Simulation summary

Within r2SCAN+rVV10, C18H4I4N4S4 (space group P-1) (at 6 GPa) is found to have a reciprocal of the direction-averaged inverse hole effective mass of 1.011 mₑ. Rb₂ZrI₃Br₃ (space group No. 166) (at 1 GPa) was studied in DFT-HSE06, where its lattice parameter a equals 7.883 angstrom, its c-axis length equals 38.09 angstrom, its ρ equals 4.290 g/cm3, its mean nearest-neighbour distance equals 2.958 angstrom, its shortest bond length from Rb to its first coordination sphere equals 3.709 angstrom and its longest Rb–X distance (X = first-shell neighbor) equals 4.772 angstrom. Within GW (G0W0 from r2SCAN), Ga4B3As7 (space group R3m) is found to have a theoretical Eg of 0.99 eV. Within DFT-r2SCAN, NbWPd₈ (space group No. 83) is found to have a density of states within about 0.2 eV of the Fermi energy of 0.650 states/eV per atom. MnCo₂Mg₃ (space group No. 123) (on the lattice of MnCo2Tl3) was studied in HISS, where its density of states within about 0.2 eV of the Fermi energy equals 0.345 states/eV per atom, its spin polarization around the Fermi energy equals -15.02 % and its maximum local spin moment equals 4.828 μ_B. Within DFT-r2SCAN, Ag₇Mg (space group No. 69) is found to have a density of states within about 0.2 eV of the Fermi energy of 0.265 states/eV per atom, a Voigt–Reuss–Hill shear modulus of 27.95 GPa, a Young's modulus (Voigt–Reuss–Hill average) of 76.39 GPa, a Poisson's ratio from the Hill-averaged bulk and shear moduli of 0.367, a polycrystalline longitudinal sound velocity of 3.775 km/s and a polycrystalline transverse sound velocity of 1.732 km/s. FeCo₄Ga₃ (space group No. 123) was studied in DFT-PBEsol, where its magnetization M equals 0.66 Bohr magnetons per atom. RbVBr₃ (space group No. 194) was studied in DFT-r2SCAN, where its atomic volume equals 31.0 Å³/atom. As measured, RbVBr3 (P63/mmc) has a volume of 29.85 Å³/atom (diffraction). Within DFT-r2SCAN, Ru₉Al (space group No. 187) (-0.5% biaxial strain in the (11-20) plane) is found to have an εzz (z normal to the (112̄0) plane) of 0.352 %. C₂H₆N₁₀O₂ (space group No. 2) was studied in HSE06+D3(BJ), where its theoretical minimum direct energy gap equals 4.748 eV. Within DFT-r2SCAN, CrPd₃Au (space group No. 15) (spins ferromagnetic) is found to have a density of states within about 0.2 eV of the Fermi energy of 0.998 states/eV per atom, a spin polarization around the Fermi energy of 58.02 % and a maximum local spin moment of 3.572 μ_B. Ag₃AuHg₂O₈ (space group No. 2) (+2% uniaxial strain along [100]) was studied in DFT-HSE06, where its lattice parameter a equals 6.103 angstrom, its cell length b equals 5.957 angstrom, its c-axis length equals 6.549 angstrom, its ρ equals 9.573 g/cm3, its mean nearest-neighbour distance equals 2.049 angstrom and its shortest bond length from Hg to its first coordination sphere equals 2.454 angstrom. Within PBEsol+D3, gamma-Si3N4 (space group Fd-3m) is found to have a theoretical Eg of 3.33 eV. In the lab, it shows a band gap of 4.85 eV (powder, soft X-ray emission and absorption). Within DFT-HSE06, BaSrScFeO₆ (space group No. 216) (on the lattice of BaSrScTiO6) is found to have a Voigt–Reuss–Hill shear modulus of 63.24 GPa, a Young's modulus (Voigt–Reuss–Hill average) of 159.9 GPa, an elastic modulus C11 of 200.4 GPa, an elastic modulus C12 of 69.45 GPa, an elastic modulus C44 of 61.80 GPa and a maximum local spin moment of 2.885 μ_B. Within PET-OMat-S (machine-learned potential), LiLuS₂ (space group No. 166) (-4.5% biaxial strain in the (0001) plane, other dimensions held) is found to have a strain energy of 42.04 meV per atom and a mean in-plane stress σ∥ (positive = tensile) of -8.398 GPa. In₆N₄PAs (space group No. 156) was studied in DFT-r2SCAN, where its Voigt–Reuss–Hill shear modulus equals 37.52 GPa, its Young's modulus (Voigt–Reuss–Hill average) equals 99.79 GPa, its elastic modulus C11 equals 148.3 GPa, its elastic modulus C12 equals 72.65 GPa, its elastic modulus C13 equals 66.84 GPa and its elastic modulus C33 equals 171.8 GPa.